First-principles data

crystal & space group & system & functional & remark & result & experiment \\
\hline
MgSnAt$_{4}$ & - & neutral point defect V$_\text{At}$ (next to 1 Mg and 2 Sn) in a sheet, 36-site supercell & HISS & doubtful & theoretical widest gap near the Fermi level 1.054 eV & - \\
triclinic Y$_{3}$CuO$_{6}$ & P-1 & point defect Lu$_\text{Y}$ (6-fold site), on 1 of 9 sublattice sites & PBEsol & - & theoretical widest gap near the Fermi level 2.815 eV; theoretical gap between filled and empty levels 0.699 eV & - \\
kesterite-type CZTSe & - & point defect B$_\text{Sn}$, on 1 of 4 sublattice sites & HSE06 & - & theoretical widest gap near the Fermi level 0.972 eV; theoretical gap between filled and empty levels 0.000 eV & undoped Cu2ZnSnSe4 (I-4): band gap 1.0 eV \\
α-CaB2H8 & Fddd & - & DD-RSH-CAM & - & theoretical widest gap near the Fermi level 8.276 eV; theoretical gap between filled and empty levels 8.276 eV & - \\
ZrCuSiAs-type LaZnAsO & - & - & DD-r²SCANH & - & theoretical widest gap near the Fermi level 1.512 eV; theoretical gap between filled and empty levels 1.512 eV & optical gap 1.5 eV (direct allowed; weak absorption tail below 3 eV, assigned with bulk data and calculations, optical absorption) \\
monoclinic ordered WS$_{1.75}$Te$_{0.25}$ & Pm & - & HSE06+D3(BJ) & - & theoretical widest gap near the Fermi level 1.139 eV; theoretical gap between filled and empty levels 1.139 eV & - \\
monoclinic BaNpP$_{2}$O$_{8}$ & C2/c & neutral point defect V$_\text{Ba}$, 48-site supercell & HSE06 & - & theoretical widest gap near the Fermi level 1.004 eV; theoretical gap between filled and empty levels 1.004 eV; net spin moment of the cell 10 μB; largest spin moment on one atom 2.585 μB & - \\
monoclinic Al$_{6}$NAsSb$_{4}$ & C2 & - & HSE06 & - & theoretical widest gap near the Fermi level 0.347 eV; theoretical gap between filled and empty levels 0.347 eV & - \\
wurtzite gallium phosphide & - & point defect Cl$_\text{P}$, on 1 of 18 sublattice sites & HSE06 & - & theoretical widest gap near the Fermi level 1.561 eV & GaP (P63mc): band gap 2.19 eV (nanostructure, film, 10 K, photoluminescence excitation) \\
monoclinic LaY$_{2}$Lu$_{3}$O$_{9}$ & Cm & - & HSE06 & - & theoretical widest gap near the Fermi level 5.253 eV; theoretical gap between filled and empty levels 5.253 eV & - \\
orthorhombic InCu$_{3}$Ga$_{4}$O$_{8}$ & Pmm2 & neutral point defect V$_\text{Ga}$ (site 1 of 2), 32-site supercell & r2SCAN & doubtful: the moment doesn't fit the electron count, so bands are partly filled on this k-mesh & theoretical widest gap near the Fermi level 0.877 eV; theoretical gap between filled and empty levels 0.000 eV & - \\
monoclinic MgTiNb$_{2}$O$_{8}$ & C2 & neutral point defect V$_\text{Nb}$ (4-fold site), 24-site supercell & HSE06 & - & theoretical widest gap near the Fermi level 1.700 eV; theoretical gap between filled and empty levels 0.314 eV; net spin moment of the cell 5 μB; largest spin moment on one atom 1.221 μB & - \\
1T-hafnium disulfide & P-3m1 & point defect Zn$_\text{Hf}$, on 1 of 9 sublattice sites & DSH & doubtful: the moment doesn't fit the electron count, so bands are partly filled on this k-mesh & theoretical widest gap near the Fermi level 1.316 eV; theoretical gap between filled and empty levels 0.000 eV; net spin moment of the cell 1.5 μB; largest spin moment on one atom 0.126 μB & undoped HfS2 (P-3m1): band gap 1.96 eV \\
InGa3Al2As6 & P1 & neutral Li interstitial, 36-atom cell & PBEsol & - & theoretical widest gap near the Fermi level 0.748 eV; theoretical gap between filled and empty levels 0.000 eV & - \\
LiNbO2 & P63/mmc & Se substituting for O, 6.25% Se & vdW-DF3-opt1 & - & theoretical widest gap near the Fermi level 1.372 eV; theoretical gap between filled and empty levels 1.372 eV & - \\
trigonal Fr$_{3}$HCl$_{2}$ & P-3m1 & - & HSE06 & - & theoretical widest gap near the Fermi level 3.656 eV; theoretical gap between filled and empty levels 3.656 eV & - \\